First-principles data

compound	space group	experimental value	method	volume [Å³/atom]
SrPdGe	P213	-	GGA-PBE	24.9
YLa₂Se₃Cl₃	P6̄2m, #189	-	GGA-PBE	24.4
RuTiPbNaO₆	F4̄3m, #216	-	r²SCAN+rVV10	11.6
Au₃Y₃Sb₄	I4̄3d, #220	volume = 23.66 Å³/atom (diffraction)	r²SCAN	24.3